{"formula": "rubidium lanthanum iridium oxide Rb₃LaIrO₆", "sg": "C2, No. 5", "xc": "r2SCAN", "magnetic moment [μB per atom]": 0.00}
{"formula": "Mo₂Ni₆Sb₂O₁₇", "sg": "P-1, No. 2", "xc": "r2SCAN+U+rVV10", "theoretical min. direct gap [eV]": 2.33, "theoretical fundamental gap including spin–orbit effects [eV]": 2.33}
{"formula": "Ca₂Sr₂GeTe₂", "sg": "Fdd2, No. 43", "xc": "r2SCAN+rVV10", "ΔHf [eV per atom]": -1.38}
{"formula": "Mg2GeO4", "sg": "Pnma", "xc": "HSE06", "magnetic moment [μB per atom]": 0.00}
{"formula": "tin silicide SnSi₄", "sg": "I4₁/a, No. 88", "xc": "r2SCAN+rVV10", "mass per unit volume [g cm⁻³]": 3.41, "energy relative to the most stable decomposition products [meV per atom]": 68, "cohesive energy [eV per atom]": 4.48}
{"formula": "Li-Ti-Zn compound LiTiZn₂", "sg": "Fm-3m, No. 225", "xc": "r2SCAN", "remark": "the magnetic order is undecided", "magnetic moment [μB per atom]": 0.00}
{"formula": "lithium lead oxide Li₂PbO₂", "sg": "P-1, No. 2", "case": "(01-1) surface plane", "xc": "r2SCAN", "surface energy γ [J/m2]": 0.36}
{"formula": "copper nickel oxide CuNi₄O₅", "sg": "C2/m, No. 12", "xc": "r2SCAN+U", "magnetic moment [μB per atom]": 0.00}
{"formula": "Ca4TiN4", "sg": "P-1", "xc": "r2SCANh", "magnetic moment [μB per atom]": 0.00}
{"formula": "Ti-Ta-Al compound Ti₃TaAl₈", "sg": "Imm2, No. 44", "xc": "r2SCAN", "volume [Å^3/atom]": 15.7}
{"formula": "barium calcium sulfide BaCaS₂", "sg": "R-3m, No. 166", "xc": "r2SCAN", "theoretical band gap [eV]": 2.49}
{"formula": "TlV15F48", "sg": "P-1", "xc": "r2SCAN+U", "volume [Å^3/atom]": 12.6}
{"formula": "WC-type molybdenum mononitride", "xc": "PBEsol", "volume [Å^3/atom]": 9.9, "experiment": "MoN (P63mc): volume = 10.01 Å³/atom (diffraction)"}
{"formula": "CsGaSe₂O₈", "sg": "R-3, No. 148", "xc": "r2SCAN+rVV10", "magnetic moment [μB per atom]": 0.00}
{"formula": "thulium silver chloride TmAg₃Cl₆", "sg": "R-3, No. 148", "xc": "r2SCAN", "ΔHf [eV per atom]": -1.43}
{"formula": "monoclinic molybdenum ditelluride", "case": "neutral Te vacancy defect, in the tellurium-rich limit", "xc": "r2SCAN+rVV10", "defect formation energy [eV]": 1.95}
{"formula": "yttrium scandium antimonide Y₃ScSb₄", "sg": "Pm-3m, No. 221", "xc": "r2SCAN+rVV10", "mass per unit volume [g cm⁻³]": 5.80, "energy relative to the most stable decomposition products [meV per atom]": 28, "cohesive energy [eV per atom]": 4.86, "DOS(EF) [per eV per atom]": 0.11}
{"formula": "nickel platinum phosphide NiPtP₄", "sg": "P2₁/c, No. 14", "xc": "r2SCAN", "magnetic moment [μB per atom]": 0.00}
{"formula": "strontium beryllium oxide Sr₃BeO₄", "sg": "R-3c, No. 167", "xc": "r2SCAN", "magnetic moment [μB per atom]": 0.00}
{"formula": "rubidium tribromide (RbBr₃)", "sg": "Pnma, No. 62", "xc": "HSE06", "theoretical min. direct gap [eV]": 3.36, "theoretical fundamental gap including spin–orbit effects [eV]": 3.19}
{"formula": "promethium molybdenum oxide Pm₂Mo₃O₁₂", "sg": "C2/c, No. 15", "xc": "HSE06", "remark": "4f moments left out", "magnetic moment [μB per atom]": 0.00}
{"formula": "Sc-Au-Ga compound ScAu₂Ga", "sg": "Amm2, No. 38", "xc": "r2SCAN", "bulk modulus [GPa]": 100}
{"formula": "IrSnPdSbS₂", "sg": "Pca2₁, No. 29", "xc": "r2SCAN+rVV10", "magnetic moment [μB per atom]": 0.00}
{"formula": "magnesium molybdenum sulfide MgMoS₄", "sg": "P-42m, No. 111", "xc": "HSE06", "theoretical band gap [eV]": 1.25}
{"formula": "SrCa₂O₄", "sg": "P4/nmm, No. 129", "xc": "r2SCAN", "bulk modulus [GPa]": 97}
{"formula": "Zr-Pt-Au compound Zr₂Pt₇Au", "sg": "Amm2, No. 38", "xc": "PBEsol", "magnetic moment [μB per atom]": 0.00}
{"formula": "CsBaCa2SnSb", "sg": "P4/nmm", "xc": "r2SCAN+rVV10", "volume [Å^3/atom]": 40.4}
{"formula": "Rb4BaLa2ThO8", "sg": "Cmce", "xc": "r2SCAN", "mass per unit volume [g cm⁻³]": 5.74, "energy relative to the most stable decomposition products [meV per atom]": 7, "cohesive energy [eV per atom]": 5.37}
{"formula": "zirconium copper arsenide Zr₂Cu₂As₃", "sg": "R-3m, No. 166", "case": "(01-18) surface plane", "xc": "r2SCAN", "electron work function [eV]": 4.24}
{"formula": "cubic thulium(III) oxide", "xc": "r2SCAN", "mass per unit volume [g cm⁻³]": 9.15, "energy relative to the most stable decomposition products [meV per atom]": -627, "experiment": "density = 8.77 g/cm³ (cubic)"}
{"formula": "Sc-Os-Au-Ga compound Sc₆Os₆AuGa₁₆", "sg": "Fm-3m, No. 225", "case": "He interstitial defect", "xc": "r2SCAN", "Eb of one added He atom [eV]": -0.52, "lattice volume expansion due to a single helium interstitial [Å³]": 4.0, "total magnetic moment of the cell with one extra He atom relative to the pristine cell [μ_B]": 0.00}
{"formula": "Cs7CuPt4Br8Cl16", "sg": "Cmm2", "xc": "HSEsol", "mass per unit volume [g cm⁻³]": 4.39, "energy relative to the most stable decomposition products [meV per atom]": 27}